Computed values

Crystal & Space group & System & Method & Mean atomic volume [A^3/atom] & lab value \\
\hline
WCS & P6$_3$mc & - & DFT-HSE06 & 12.5 & - \\
ZrSeS & P-31m & - & r2SCAN+rVV10 & 24.4 & - \\
CsKGa$_2$O$_7$B$_2$ & P$\bar{3}$1c & - & DFT-r2SCAN & 15.8 & - \\
Ni$_2$MgBaLi$_3$K$_3$Cs$_2$As$_4$S$_4$ & P$\bar{1}$ & - & DFT-r2SCAN & 25.3 & - \\
CuLa$_4$Li$_3$O$_4$Te$_4$ & P$\bar{4}$2m & - & DFT-r2SCAN & 21.3 & - \\
WBeCa$_2$O$_6$ & Fm$\bar{3}$m & - & DFT-r2SCAN & 10.5 & - \\
MoIn32Sn15Te16 & P-4 & - & r2SCAN+rVV10 & 35.8 & - \\
Rb3VTeSe3 & Pnma & - & r2SCAN+rVV10 & 35.1 & - \\
BSe & R-3m & - & HSE06+D3 & 15.4 & - \\
AlBiBa$_2$O$_6$ & P2$_1$/m & - & DFT-r2SCAN & 17.6 & - \\
TaSi$_2$P$_4$ & P6$_3$/mmc & - & DFT-r2SCAN & 19.9 & - \\
Al$_3$FeZr$_2$ & P6$_3$/mmc & - & DFT-r2SCAN & 17.0 & - \\
Y$_8$C$_3$N$_{12}$ & P$\bar{3}$1m & - & DFT-HSE06 & 14.8 & - \\
CdAlSbTe & R3m & - & HSE06+D3 & 31.3 & - \\
Rh$_6$Ni$_6$Y$_2$As$_8$H & P1 & spin polarization neglected & DFT-r2SCAN & 14.2 & - \\
ZnCu$_{16}$Gd$_7$O$_{32}$ & P1 & - & r2SCAN+U & 11.0 & - \\
MnSb$_{10}$Te$_7$ & P$\bar{3}$m1 & - & r2SCAN+rVV10 & 31.0 & - \\
FeHf$_3$Si$_3$ & Cmcm & - & DFT-r2SCAN & 16.0 & - \\
Sr$_3$GdB$_3$O$_9$ & R$\bar{3}$ & - & DFT-HSE06 & 13.4 & - \\
LaYO3 & Ibca & - & DFT-HSE06 & 16.5 & - \\
NiZnBa$_2$O$_5$ & P$\bar{6}$m2 & - & r2SCAN+U & 15.2 & - \\
ScAlO3 & P63cm & - & DFT-r2SCAN & 10.2 & ScAlO3 (Pnma): volume 9.30 Å³/atom (283 K, diffraction) \\
rock-salt HfN & - & - & r2SCAN+rVV10 & 11.5 & volume 11.53 Å³/atom (diffraction) \\
PtMg$_{16}$Ca$_7$F$_{48}$ & Cm & - & r2SCAN0 & 12.9 & - \\